Simulation summary

Calculations on rock-salt scandium antimonide with PET-OMat-S (machine-learned potential) yield a K0 of 64 GPa. When ScSb (Fm-3m) is measured, the bulk modulus is 58 GPa.
Calculations on L12 Pd3Sc (Pm-3m) with r2SCAN+rVV10 yield a K0 of 167 GPa.
With r²SCAN, we obtain for Li5HfNAs2 (P4/mmm) a K0 of 68 GPa.
With PET-OMat-S (machine-learned potential), we obtain for TiSiC2 (Cm) a K0 of 176 GPa.
Calculations on KRbCo2F6 (Fm-3m) with PET-OMat-S (machine-learned potential) yield a K0 of 68 GPa.
With GFN1-xTB (tight binding), we obtain for SiGe (P63/mmc) a K0 of 104 GPa.
With PET-MAD-S 1.6 (machine-learned potential), we obtain for Ag4CaPSb (R3m) a K0 of 61 GPa.
With Stillinger-Weber (force field), we obtain for ordered Cd0.8Hg0.2S (Cm) a K0 of 62 GPa.
With PBEsol, we obtain for rock-salt niobium carbide (Fm-3m) (using the NbN cell parameters) a K0 of 391 GPa. As measured, unstrained NbC (Fm-3m) has a bulk modulus of 296 GPa.
Calculations on Pt2Si (diplatinum silicide) (Fm-3m) with SevenNet-l3i5 (machine-learned potential) yield a K0 of 208 GPa.
Calculations on CoRu2Mn (P3m1) with PET-OMat-S (machine-learned potential) yield a K0 of 254 GPa.
Calculations on LuNbO4 (lutetium niobate) (Pmc21) with MACE-MPA-0 (machine-learned potential) yield a K0 of 136 GPa.
Calculations on Cu6CrZr (Pmm2) with MACE-MPA-0 (machine-learned potential) yield a K0 of 132 GPa.
With PET-OMAD-S (machine-learned potential), we obtain for Al2GaBN4 (P3m1) a K0 of 213 GPa.
Calculations on Zr3Na2Cl8 (R3m) with PET-MAD-S 1.6 (machine-learned potential) yield a K0 of 33 GPa.
With SevenNet-l3i5 (machine-learned potential), we obtain for Hf2Ti2Si3Ge (Pm) a K0 of 136 GPa.
With PBE+D3(BJ), we obtain for Mg2SSe (R3m) a K0 of 51 GPa.
Calculations on Be2PI (P3m1) with PET-OMat-S+D3(BJ) (machine-learned potential) yield a K0 of 42 GPa.
Calculations on HfNbCN (P4/mmm) (on the lattice of TiNbCN) with PET-OMAD-S (machine-learned potential) yield a K0 of 400 GPa.
Calculations on ordered PbSe0.125Te0.875 (C2/m) with PET-MAD-S 1.6 (machine-learned potential) yield a K0 of 39 GPa.
With MACE-MPA-0 (machine-learned potential), we obtain for AlCo2W (P4/mmm) a K0 of 260 GPa.
With r²SCAN, we obtain for NbAs (niobium arsenide) (I41md) a K0 of 171 GPa. As measured, NbAs (I41md) has a bulk modulus of 179.6 GPa (tetragonal, powder, 300 K, high-pressure XRD).
Calculations on In6P5As (P3m1) with SevenNet-0 (machine-learned potential) yield a K0 of 55 GPa.
Calculations on Pd6Si2Ge (P-62c) with SevenNet-0 (machine-learned potential) yield a K0 of 162 GPa.
With PET-OMat-S (machine-learned potential), we obtain for AlMoWTi (F-43m) a K0 of 190 GPa.
Calculations on β-lutetium pyrosilicate with CHGNet 0.3.0 (machine-learned potential) yield a K0 of 145 GPa.
Calculations on orthorhombic perovskite magnesium metagermanate with PBEsol yield a K0 of 201 GPa. As measured, MgGeO3 (Pnma) has a bulk modulus of 229 GPa (perovskite).
Calculations on ordered Zn0.5Hg0.5S (P4/mmm) with PBEsol yield a K0 of 90 GPa.
With PBEsol, we obtain for InGaPSb (R3m) a K0 of 58 GPa.
Calculations on HfWO4 (P4/mmm) with SevenNet-l3i5 (machine-learned potential) yield a K0 of 286 GPa.
With PBEsol, we obtain for face-centered cubic copper a K0 of 164 GPa. Experiment gives Cu (Fm-3m) a bulk modulus of 137.8 GPa.
Calculations on VTi6Sc (P-6m2) with PET-OMAD-S (machine-learned potential) yield a K0 of 104 GPa.